Calculated properties

## Zn3CoTaN4 in Pm
r2SCAN results
atomic volume: 14 Å³ per atom

## K2Nb4O11 in P1
r2SCAN results
atomic volume: 13 Å³ per atom

## Cs4SiTe4 in P-43m
r2SCAN results
atomic volume: 48 Å³ per atom
experiment: Cs4SiTe4 (P-43n): volume = 47.64 Å³/atom (293 K, diffraction)

## Ta4CuC in Cm
r2SCAN results
atomic volume: 15 Å³ per atom

## K2LiCr3H12 in Pmna
r2SCAN results
atomic volume: 10 Å³ per atom

## Pt3InAs5 in P2_1/c
r2SCAN+rVV10 results
atomic volume: 19 Å³ per atom

## CrAgAl2 in Pm
r2SCAN results
atomic volume: 16 Å³ per atom

## Mg4SnO5 in I4/mmm
r2SCAN+rVV10 results
atomic volume: 11 Å³ per atom

## CoFe2In3GaO10 in R3m
r2SCAN+U results
atomic volume: 12 Å³ per atom

## GaRhF6 in R32
r2SCAN results
atomic volume: 12 Å³ per atom

## Ba3ScInN4 in P-1
r2SCAN results
atomic volume: 23 Å³ per atom

## WNi3P5 in R3m
r2SCAN+rVV10 results
atomic volume: 14 Å³ per atom

## Sr2Zn2SiN4 in C2/c
r2SCAN results
atomic volume: 14 Å³ per atom

## Ca4P2Te in I-42d
r2SCAN results
atomic volume: 26 Å³ per atom

## monoclinic WO2 in P21/c
r2SCAN+U results
atomic volume: 11 Å³ per atom
experiment: volume = 11.09 Å³/atom (diffraction)

## RaBaCuInS4 in P2_1/c, spin-restricted
r2SCAN results
atomic volume: 26 Å³ per atom

## GeSi2Se6 in P-4n2
r2SCAN+rVV10 results
atomic volume: 26 Å³ per atom

## W3C2 in Pm
r2SCAN results
atomic volume: 12 Å³ per atom

## Bi2WTe5 in P21/m
r2SCAN+rVV10 results
atomic volume: 33 Å³ per atom

## Na5RuO4 in C2/m
r2SCAN results
atomic volume: 14 Å³ per atom

## Cu2HfO3 in P2_1/c
r2SCAN+rVV10 results
atomic volume: 13 Å³ per atom

## Y3ZrH8 in Pm-3m
r2SCAN results
atomic volume: 11 Å³ per atom

## SrCu3O4 in P4/mmm
r2SCAN+U results
atomic volume: 13 Å³ per atom

## wurtzite-stannite Cu2CdGeS4 in Pmn21
r2SCAN results
atomic volume: 20 Å³ per atom
experiment: volume = 19.85 Å³/atom (diffraction)